First-principles data

[r²SCAN] Nd2MnGa6 (Fm-3m): shear modulus μ = 48 GPa, tensile modulus = 119 GPa
[r²SCAN] neodymium stannate (Fd-3m): shear modulus μ = 94.7 GPa, tensile modulus = 242 GPa
[r²SCAN] Mg4Rh3Au (R-3m): shear modulus μ = 61 GPa, tensile modulus = 158 GPa
[r2SCAN+rVV10] SrSnS3 (Pnma): shear modulus μ = 33 GPa, tensile modulus = 83 GPa
[r²SCAN] CaCo3Si2 (Imma): shear modulus μ = 94 GPa, tensile modulus = 231 GPa
[r²SCAN] Zn3WN4 (Pmn2_1): shear modulus μ = 67 GPa, tensile modulus = 176 GPa
[r²SCAN] Ti2NbSi (P4_2/n): shear modulus μ = 86 GPa, tensile modulus = 219 GPa
[r2SCAN+rVV10] Rb2InGe4As7 (Cm): shear modulus μ = 18 GPa, tensile modulus = 42 GPa
[r2SCAN+rVV10] Rb3SeF (Pm-3m): shear modulus μ = 14 GPa, tensile modulus = 36 GPa
[r²SCAN] Ba9Sc2Si6O24 (R-3): shear modulus μ = 52 GPa, tensile modulus = 132 GPa
[r2SCAN+U] Li2MnSi2O6 (Fdd2): shear modulus μ = 37 GPa, tensile modulus = 95 GPa
[r²SCAN] cubic double perovskite BYNO: shear modulus μ = 85 GPa, tensile modulus = 214 GPa; vs experiment: Young's modulus = 217 GPa (nanoindentation)
[r²SCAN] Hf6C5O (C2/m): shear modulus μ = 191 GPa, tensile modulus = 455 GPa
[r²SCAN] Sc7Mn6Ge8 (I4/mmm): shear modulus μ = 63 GPa, tensile modulus = 151 GPa
[r2SCAN+U] CaNi2F6 (P-31m): shear modulus μ = 35 GPa, tensile modulus = 92 GPa
[r²SCAN] YTi4N6 (C2): shear modulus μ = 121 GPa, tensile modulus = 294 GPa
[r²SCAN] barium dititanate (Pnma): shear modulus μ = 55 GPa, tensile modulus = 142 GPa
[r²SCAN] Th2NiC2 (I4/mmm): shear modulus μ = 55 GPa, tensile modulus = 145 GPa
[r²SCAN] Tm5Ir19P12 (P-62m): shear modulus μ = 67 GPa, tensile modulus = 183 GPa
[r²SCAN] MnFeB (C2/m): shear modulus μ = 135 GPa, tensile modulus = 325 GPa
[r²SCAN] MnCoAl5 (P4/mmm): shear modulus μ = 72 GPa, tensile modulus = 176 GPa
[r²SCAN] åkermanite (dicalcium magnesium disilicate): shear modulus μ = 40 GPa, tensile modulus = 107 GPa
[r²SCAN] NiHf2N2 (I4/mmm): shear modulus μ = 152 GPa, tensile modulus = 382 GPa
[r²SCAN] LaAs2 (P21/c): shear modulus μ = 40 GPa, tensile modulus = 99 GPa
[r²SCAN] ordered FeGa0.25Al0.75 (Pmmm): shear modulus μ = 80 GPa, tensile modulus = 202 GPa
[r²SCAN] Gd12Co6Pb (Im-3): shear modulus μ = 27 GPa, tensile modulus = 68 GPa
[r²SCAN] PdAg4Au4 (I4/mmm): shear modulus μ = 35 GPa, tensile modulus = 96 GPa
[r²SCAN] orthorhombic lithium thiogallate: shear modulus μ = 24 GPa, tensile modulus = 62 GPa
[r²SCAN] C15 LaPt2 (Fd-3m): shear modulus μ = 65 GPa, tensile modulus = 170 GPa
[r²SCAN] rock-salt magnesium selenide: shear modulus μ = 47 GPa, tensile modulus = 113 GPa
[r2SCAN+rVV10] Ni2GaGe (P2_1): shear modulus μ = 57 GPa, tensile modulus = 154 GPa
[r2SCAN+U] Sc7V9O24 (P1): shear modulus μ = 84 GPa, tensile modulus = 222 GPa